{"formula": "orthorhombic beryllium indium sulfide (BeIn2S4)", "sg": "Pnma, orthorhombic", "xc": "r²SCANh", "calculated energy band gap [eV]": 2.3}
{"formula": "monoclinic BaBiO2Cl", "sg": "P21/m, monoclinic", "case": "NSP calculation", "xc": "r²SCAN+rVV10", "calculated energy band gap [eV]": 4.0, "experimental value": "BaBiO2Cl (Cmcm): band gap = 3.71 eV (powder, UV-vis diffuse reflectance)"}
{"formula": "MnAl2SiO6", "sg": "C2", "xc": "r²SCAN+U", "calculated energy band gap [eV]": 3.2}
{"formula": "cubic manganese scandium sulfide (MnSc2S4)", "sg": "Fd-3m, cubic", "xc": "r²SCAN+rVV10", "calculated energy band gap [eV]": 1.5}
{"formula": "rhombohedral Sm2(O2)3", "sg": "R-3c, rhombohedral", "xc": "DFT (r2SCAN)", "remark": "4f levels left out", "calculated energy band gap [eV]": 4.0}
{"formula": "RbWF7", "sg": "R3m", "xc": "DFT (PBE)", "calculated energy band gap [eV]": 4.4}
{"formula": "monoclinic MnSnO3(OH)", "sg": "Pc, monoclinic", "xc": "r²SCAN+rVV10", "calculated energy band gap [eV]": 0.4}
{"formula": "TlCuO", "sg": "I-4m2", "xc": "hybrid DFT (HSE06)", "calculated energy band gap [eV]": 1.4}
{"formula": "AgMn2FeSe4", "sg": "P-42m", "xc": "hybrid DFT (HSE06)", "calculated energy band gap [eV]": 1.8}
{"formula": "LiAlTe2", "sg": "Cc", "xc": "an optimally tuned hybrid with spin-orbit coupling", "calculated energy band gap [eV]": 3.5}
{"formula": "tetragonal barium platinum silicide (BaPtSi3)", "sg": "I4mm, tetragonal", "xc": "DFT (PBE)", "calculated energy band gap [eV]": 0.0, "experimental value": "band gap = 0 eV (a metal, no gap)"}
{"formula": "monoclinic AuI2Br", "sg": "P21/c, monoclinic", "xc": "hybrid DFT (HSE06)", "calculated energy band gap [eV]": 1.0}
{"formula": "Sr2Pb2CoO7", "sg": "P-421m", "xc": "DFT (r2SCAN)", "calculated energy band gap [eV]": 0.0}
{"formula": "LaNb2O6", "sg": "Pmma", "xc": "DFT (r2SCAN)", "calculated energy band gap [eV]": 0.0}
{"formula": "rhombohedral BaSiF6", "sg": "R-3m, rhombohedral", "xc": "DD-r²SCANH with spin-orbit coupling", "calculated energy band gap [eV]": 14.0}
{"formula": "LiBiCuO4", "sg": "Imma", "xc": "hybrid DFT (HSE06)", "calculated energy band gap [eV]": 1.8}
{"formula": "CaFe12", "sg": "I4/mmm", "xc": "DFT (r2SCAN)", "calculated energy band gap [eV]": 0.0}
{"formula": "GdPt5B2", "sg": "C2/m", "xc": "DFT (r2SCAN)", "calculated energy band gap [eV]": 0.0}
{"formula": "orthorhombic gadolinium rhodium sulfide (GdRh2S)", "sg": "Cmcm, orthorhombic", "xc": "DFT (r2SCAN)", "calculated energy band gap [eV]": 0.0}
{"formula": "Ag2Ba3O5Br", "sg": "P4/mmm", "xc": "r²SCAN+rVV10", "calculated energy band gap [eV]": 0.0}
{"formula": "tetragonal neodymium copper antimonide (NdCuSb2)", "sg": "P4/nmm, tetragonal", "xc": "r²SCAN+rVV10", "remark": "4f levels left out", "calculated energy band gap [eV]": 0.0}
{"formula": "orthorhombic gold indium telluride (AuInTe2)", "sg": "Ibam, orthorhombic", "xc": "hybrid DFT (HSE06)", "calculated energy band gap [eV]": 1.3}
{"formula": "MnPd2F6", "sg": "Aea2", "xc": "r²SCAN+U", "calculated energy band gap [eV]": 1.5}
{"formula": "monoclinic YCI", "sg": "C2/m, monoclinic", "xc": "hybrid DFT (HSE06)", "calculated energy band gap [eV]": 0.0, "experimental value": "band gap = 0 eV (a metal, no gap)"}
{"formula": "Hg3CdO4", "sg": "C2/m", "xc": "hybrid DFT (HSE06)", "calculated energy band gap [eV]": 2.4}
{"formula": "tetragonal CsHSe", "sg": "P4/nmm, tetragonal", "xc": "hybrid DFT (HSE06)", "calculated energy band gap [eV]": 3.3}
{"formula": "vacancy-ordered double perovskite Cs2SnCl6", "sg": "Fm-3m", "xc": "hybrid DFT (HSE06)", "calculated energy band gap [eV]": 3.8, "experimental value": "optical gap = 4.39 eV (powder, UV-vis absorption edge)"}
{"formula": "orthorhombic calcium gallium arsenide (Ca3GaAs3)", "sg": "Pnma, orthorhombic", "xc": "G0W0 with spin-orbit coupling", "calculated energy band gap [eV]": 1.3}
{"formula": "triclinic KSbSe2", "sg": "P-1, triclinic", "xc": "HSEsol", "calculated energy band gap [eV]": 2.0}
{"formula": "tetragonal SrBeGe2S6", "sg": "I4/mcm, tetragonal", "xc": "hybrid DFT (HSE06)", "calculated energy band gap [eV]": 3.2}
{"formula": "trigonal Fe-Rh compound FeRh8", "sg": "P-3m1, trigonal", "xc": "DFT (r2SCAN)", "calculated energy band gap [eV]": 0.0}
{"formula": "cubic Pd-Ag-Cd compound Pd2AgCd", "sg": "Fm-3m, cubic", "xc": "DFT (r2SCAN)", "calculated energy band gap [eV]": 0.0}